Computed values

r²SCAN run on TaVGe [No. 156] (remark: without LO-TO splitting) finished: highest phonon wavenumber at q = 0 (without LO–TO splitting) = 296 cm⁻¹
r²SCAN run on W3Nb2 [No. 166] (remark: without LO-TO splitting) finished: highest phonon wavenumber at q = 0 (without LO–TO splitting) = 248 cm⁻¹
vdW-DF-cx run on wurtzite BP [No. 186], at 6 GPa (remark: without LO-TO splitting) finished: highest phonon wavenumber at q = 0 (without LO–TO splitting) = 836 cm⁻¹; vs experiment: BP (zinc blende, F-43m) at ambient pressure: highest zone-centre phonon = 794 cm⁻¹ (300 K, Raman scattering)
GGA-PBEsol run on LiRhO2 [R-3m] (remark: without LO-TO splitting) finished: highest phonon wavenumber at q = 0 (without LO–TO splitting) = 820 cm⁻¹
GGA-PBEsol run on cubic ReO3 [No. 221] (remark: without LO-TO splitting) finished: highest phonon wavenumber at q = 0 (without LO–TO splitting) = 716 cm⁻¹
LDA run on PtCuAl [No. 44] (remark: without LO-TO splitting) finished: highest phonon wavenumber at q = 0 (without LO–TO splitting) = 291 cm⁻¹
PET-MAD-S 1.6 (machine-learned potential) run on Nb2Si2CN [No. 99] (remark: without LO-TO splitting) finished: highest phonon wavenumber at q = 0 (without LO–TO splitting) = 673 cm⁻¹
GGA-PBEsol run on layered LiCoO2 [No. 166] (remark: without LO-TO splitting) finished: highest phonon wavenumber at q = 0 (without LO–TO splitting) = 586 cm⁻¹; vs experiment: highest zone-centre phonon = 595 cm⁻¹ (rhombohedral layered, Raman spectroscopy)
GGA-PBEsol run on hcp Mg [No. 194] (remark: without LO-TO splitting) finished: highest phonon wavenumber at q = 0 (without LO–TO splitting) = 259 cm⁻¹; vs experiment: highest zone-centre phonon = 7.23 THz (hcp, 290 K, Γ3+ mode, from force-constant fit to measured phonon data)
PET-MAD-S 1.6 (machine-learned potential) run on Cu2MoRu [No. 123] (remark: without LO-TO splitting) finished: highest phonon wavenumber at q = 0 (without LO–TO splitting) = 231 cm⁻¹
MEAM (force field) run on CaF2-type PtAl2, (110)-plane biaxial strain: +4.5%, cell clamped out of plane (remark: without LO-TO splitting) finished: highest phonon wavenumber at q = 0 (without LO–TO splitting) = 357 cm⁻¹
GGA-PBE run on hcp Y [No. 194] (remark: without LO-TO splitting) finished: highest phonon wavenumber at q = 0 (without LO–TO splitting) = 149 cm⁻¹
GGA-PBEsol run on ZrTiN2 [No. 187] (remark: without LO-TO splitting) finished: highest phonon wavenumber at q = 0 (without LO–TO splitting) = 681 cm⁻¹
EAM (force field) run on L12 TiPd3 [No. 221] (remark: without LO-TO splitting) finished: highest phonon wavenumber at q = 0 (without LO–TO splitting) = 249 cm⁻¹
LDA run on rock-salt HfC [Fm-3m], at 16 GPa (remark: without LO-TO splitting) finished: highest phonon wavenumber at q = 0 (without LO–TO splitting) = 510 cm⁻¹
GGA-PBEsol run on TlCl [No. 225] (remark: without LO-TO splitting) finished: highest phonon wavenumber at q = 0 (without LO–TO splitting) = 81 cm⁻¹; vs experiment: TlCl (Pm-3m): zone-centre TO phonon = 64 cm⁻¹ (far-infrared spectroscopy)
PBE+rVV10L run on hcp Re (remark: without LO-TO splitting) finished: highest phonon wavenumber at q = 0 (without LO–TO splitting) = 114 cm⁻¹
GGA-PBE run on rocksalt NaF [No. 225] (remark: without LO-TO splitting) finished: highest phonon wavenumber at q = 0 (without LO–TO splitting) = 226 cm⁻¹; vs experiment: highest zone-centre phonon = 250.5 cm⁻¹
EAM (force field) run on CsCl-type MgAg, biaxial ε_∥ = +3%, (001) plane (remark: without LO-TO splitting) finished: highest phonon wavenumber at q = 0 (without LO–TO splitting) = 241 cm⁻¹
GGA-PBEsol run on defect chalcopyrite HgAl2S4 (remark: without LO-TO splitting) finished: highest phonon wavenumber at q = 0 (without LO–TO splitting) = 450 cm⁻¹
GGA-PBEsol run on rock-salt NaCl [Fm-3m], at 6 GPa (remark: without LO-TO splitting) finished: highest phonon wavenumber at q = 0 (without LO–TO splitting) = 238 cm⁻¹; vs experiment: NaCl (Fm-3m): highest zone-centre phonon = 164 cm⁻¹ (film, far-infrared transmission)
PET-OMAD-S (machine-learned potential) run on B2 LaCd, at 2 GPa (remark: without LO-TO splitting) finished: highest phonon wavenumber at q = 0 (without LO–TO splitting) = 108 cm⁻¹
GGA-PBEsol run on α-Sn, at 2 GPa (remark: without LO-TO splitting) finished: highest phonon wavenumber at q = 0 (without LO–TO splitting) = 194 cm⁻¹; vs experiment: Sn (alpha-Sn, diamond structure, Fd-3m): highest zone-centre phonon = 197 cm⁻¹ (film, Raman spectroscopy)
GGA-PBEsol run on delafossite CuGaO2, at 15 GPa (remark: without LO-TO splitting) finished: highest phonon wavenumber at q = 0 (without LO–TO splitting) = 775 cm⁻¹; vs experiment: CuGaO2 (rhombohedral delafossite, R-3m) at ambient pressure: highest zone-centre phonon = 729 cm⁻¹ (Raman spectroscopy)
GGA-PBEsol run on hcp Ru [P63/mmc] (remark: without LO-TO splitting) finished: highest phonon wavenumber at q = 0 (without LO–TO splitting) = 267 cm⁻¹
GGA-PBEsol run on BeTe [No. 216] (remark: without LO-TO splitting) finished: highest phonon wavenumber at q = 0 (without LO–TO splitting) = 472 cm⁻¹; vs experiment: BeTe (F-43m): highest zone-centre phonon = 461 cm⁻¹ (film, Raman scattering)
EAM (force field) run on TiWMoAl [F-43m] (remark: without LO-TO splitting) finished: highest phonon wavenumber at q = 0 (without LO–TO splitting) = 282 cm⁻¹
GGA-PBEsol run on B2 TiRu [No. 221] (remark: without LO-TO splitting) finished: highest phonon wavenumber at q = 0 (without LO–TO splitting) = 231 cm⁻¹
PET-MAD-S 1.6 (machine-learned potential) run on GaAl2NSb2 [No. 8] (remark: without LO-TO splitting) finished: highest phonon wavenumber at q = 0 (without LO–TO splitting) = 639 cm⁻¹
GGA-PBEsol run on Ru2Pt [No. 164] (remark: without LO-TO splitting) finished: highest phonon wavenumber at q = 0 (without LO–TO splitting) = 265 cm⁻¹
GGA-PBEsol run on K4BeSb2 [No. 166] (remark: without LO-TO splitting) finished: highest phonon wavenumber at q = 0 (without LO–TO splitting) = 712 cm⁻¹
GGA-PBEsol run on PtCuAl2 [P4/mmm] (remark: without LO-TO splitting) finished: highest phonon wavenumber at q = 0 (without LO–TO splitting) = 321 cm⁻¹